r²SCAN predicts that Ba2AlAsO6 in Fm-3m, no. 225 (remark: doubtful) has an orientationally averaged electronic relative permittivity εr,∞ of 4.506 and a directionally averaged long-wavelength refractive index of 2.123. optB86b-vdW predicts that ordered Hf0.5Zr0.5B2 in Immm, no. 71 has a mean atomic volume of 10.1 Å³ per atom. r²SCAN gives AlBN2 in P-4m2, no. 115 (+0.75% biaxial strain in the (110) plane) (remark: without LO-TO splitting) a highest-frequency Γ mode without LO–TO splitting of 946 cm^-1. PET-OMAD-S (machine-learned potential) gives Sc6SbAs3Se2 in C2, no. 5 (remark: without LO-TO splitting) a highest-frequency Γ mode without LO–TO splitting of 273 cm^-1. r²SCAN predicts that In2SnBi2 in C2/m, no. 12 (+1% biaxial strain in the (100) plane, other dimensions held) has a strain energy per atom of 1.833 meV per atom and an average of the two in-plane principal stresses (tension taken as positive) of 0.909 GPa. LDA gives CaAgSCl in R-3m, no. 166 a reciprocal of the direction-averaged inverse hole effective mass of 1.346 m0. LDA gives Ti4PtLi in P4/mmm, no. 123 (-2.4% biaxial strain in the (110) plane) a density of electronic states g(E) within roughly 0.2 eV on either side of the Fermi level of 0.584 states/eV per atom. r²SCAN gives ScZr5 in P-62m, no. 189 (remark: without LO-TO splitting) a highest-frequency Γ mode without LO–TO splitting of 218 cm^-1. r²SCAN predicts that Cs2Rb2Li2BiSb in Pm (remark: doubtful) has a low-frequency dielectric constant of 11.2. HSE predicts that Cs4GaBr5 in I4, no. 79 has an E_form of -1.68 eV per atom. GGA-PBEsol predicts that Mg3Sc4Ru in P4/mmm, no. 123 has a bulk modulus of 61 GPa. r²SCAN gives W2IrNi in Pmmm, no. 47 a lattice constant a of 2.719 Å, a unit-cell parameter b of 3.879 Å, a cell parameter along the c axis of 5.339 Å, a D_calc of 18.24 g/cm3, a mean nearest-neighbor separation of 2.642 Å and a mean separation ⟨d⟩ between tungsten and its 12 closest neighbors of 2.711 Å. SCAN predicts that Mn2PtSn in F-43m, no. 216 (remark: not the ground state) has a magnetic moment per atom of 2.10 μ_B/atom. As measured, unstrained Sb2Te3 (R-3m) has a volume of 31.97 Å³/atom (302 K, diffraction). optB88-vdW gives tellurantimony (Sb2Te3) (+1.6% uniaxial strain along [1-100]) a mean atomic volume of 33.7 Å³ per atom. GGA-PBEsol predicts that YCuAg in C2/m, no. 12 has a bulk modulus of 92 GPa. PET-MAD-S 1.6 (machine-learned potential) gives Ga2AlPAs2 in I-4m2, no. 119 a softest optical mode frequency at q = 0 (negative if unstable) of 85.40 cm^-1. TASK predicts that NaYOsH6 in F-43m, no. 216 has a computed lowest direct band-gap energy E_dir of 3.794 eV. r²SCAN predicts that Cu3Ir4Sn2 in P-3m1, no. 164 (on the lattice of Cu3Ir4Ge2) has a density of electronic states g(E) within roughly 0.2 eV on either side of the Fermi level of 0.483 states/eV per atom. MS0 gives RuCuAl2 in Cmme, no. 67 a density of electronic states g(E) within roughly 0.2 eV on either side of the Fermi level of 0.476 states/eV per atom. HSE gives Nb7Pt in P4/mmm, no. 123 a bulk modulus of 203 GPa. rVV10 predicts that Pt4S2SeOTe4 in Cm has a bulk modulus of 59 GPa. GLLB-SC predicts that ordered In0.25Al0.75N in Pm, no. 6 has an electron band mass of 0.28 m0. r²SCAN gives Hf2Pd3Ag in P4mm, no. 99 (+0.5% uniaxial strain along [001]) a computed VBM–CBM gap of 0.00 eV. GW (G0W0@r²SCAN) predicts that Cs2TlVSe4 in I-42m (at 0.5 GPa) has a computed VBM–CBM gap of 3.05 eV. HISS predicts that Co2CrTe4 in P-42m (remark: not the ground state) has a computed VBM–CBM gap of 0.00 eV. CHGNet 0.3.0 (machine-learned potential) predicts that TiAl3-type TaPd3 (-1.5% biaxial strain in the (001) plane) has a strain energy per atom of 2.845 meV per atom and an average of the two in-plane principal stresses (tension taken as positive) of -2.317 GPa. In the lab, unstrained SiO2 (rutile (stishovite), P42/mnm) shows a highest zone-centre phonon of 967 cm⁻¹ (Raman scattering). r²SCAN gives orthorhombic tridymite (SiO2) in C2221, no. 20 (+1% biaxial strain in the (001) plane) (remark: without LO-TO splitting) a highest-frequency Γ mode without LO–TO splitting of 1258 cm^-1. r²SCAN gives β-ZrSi (+2% biaxial strain in the (010) plane) (remark: doubtful) an average electron speed at the Fermi level of 4.348 10⁵ m/s. GGA-PBEsol gives CGe2Si5 in I-42m (remark: doubtful: the gap is so narrow that the bands may be crossed or inverted) a computed VBM–CBM gap of 0.07 eV. rVV10 gives NiC2N2SeS in Cm, no. 8 (+3% uniaxial strain along [010], other dimensions held) a maximum local spin moment of 1.306 μB, a strain energy per atom of 1.917 meV per atom and a σ (uniaxial, tension positive) of 1.175 GPa. optB88-vdW gives post-aragonite SrCO3 in Pmmn (remark: doubtful) an electron band mass of 2.71 m0. GGA-PBEsol predicts that ordered Mg0.2Zn0.8S0.6Se0.4 in R3m, no. 160 (+3.6% uniaxial strain along [1-100]) has a low-frequency dielectric constant of 9.3.